DFT results

intermetallic Co6CuNi5 (space group Immm) by r²SCAN -> ρ 9.155 g/cm³, average nearest-neighbour interatomic distance 2.423 Å, cell parameter a 3.479 Å, b-axis length 7.283 Å, c-axis length 10.17 Å, average distance from the Cu site to its 12 nearest neighbors 2.493 Å
intermetallic Ni2Cu7Sn3 (space group P3m1), at p = 5 GPa by PBEsol -> DOS within ~0.4 eV of EF 0.307 states/eV per atom
ordered GaTe0.5Se0.5 (space group P-6m2) by r2SCAN+D3(BJ) -> mean atomic volume 27 Å³/atom
SrSb2O4 (space group R-3m) by r2SCAN+D3(BJ) -> mean atomic volume 18 Å³/atom
MnTe (manganese telluride) (space group P63/mmc) by LDA (remark: not the ground state) -> bulk elastic modulus 52 GPa [observed: MnTe (F-43m): bulk modulus = 37 GPa (film, from Brillouin-scattering elastic constants)]
intermetallic CoCu (space group Pm-3m), at p = 10 GPa by PBEsol -> magnetization M 0.7 μB per atom
BaCoSe2O8 (space group R-3), parallel (FM) spin order by PBEsol -> mean atomic volume 13 Å³/atom
Pt5CuP (space group P4/mmm), +2.4% uniaxial strain along [100] by r²SCAN -> DOS within ~0.2 eV of EF 0.746 states/eV per atom, ΔE vs. the undeformed cell 3.551 meV atom⁻¹, tension-positive uniaxial stress 3.399 GPa
PdPtNi2Si4 (palladium platinum nickel silicide) (space group P1), ordering with P1 symmetry, 33% of pairs unlike by optB88-vdW -> calculated band gap Eg 0.0 eV
CuSn2Sb3 (space group Cc), at 1 GPa by r²SCAN -> mean atomic volume 31 Å³/atom
Hf2TiFe4Ge4 (hafnium titanium iron germanide) (space group Immm) by MACE-MPA-0 (machine-learned potential) -> Hill-averaged shear modulus GH 65.53 GPa, aggregate Young's modulus Y (VRH) 172.4 GPa, Poisson's ratio (Hill) 0.315, aggregate compressional wave velocity VP 5.079 km/s, polycrystalline transverse sound velocity 2.638 km/s, Debye temperature derived from elastic moduli 358.6 K
Cd2GeSiP4 (space group I-4) by PBEsol -> conduction-band effective mass 0.24 m_e
NbCoNi (space group Cmcm) by MACE-MPA-0 (machine-learned potential) -> mean atomic volume 13 Å³/atom
C24H18N6 (space group P-1), biaxially strained by +1.2% in the (010) plane by HSE06+D3 -> cell parameter a 6.985 Å, b-axis length 8.500 Å, c-axis length 9.584 Å, ρ 1.343 g/cm³, average nearest-neighbour interatomic distance 1.153 Å, minimum first-shell distance around H 1.018 Å [observed: C24H18N6 (P-1): a = 6.899, b = 8.655, c = 9.67 Å (single crystal, 298 K, single-crystal X-ray diffraction, on the paper's own axes)]
LiCd2AlSe4 (lithium cadmium aluminum selenide) (space group I-4) by PBEsol (remark: without LO-TO splitting) -> highest-frequency Γ mode without LO–TO splitting 369 1/cm
Ti2Cr2AlC3 MAX phase by PBEsol -> magnetization M 0.2 μB per atom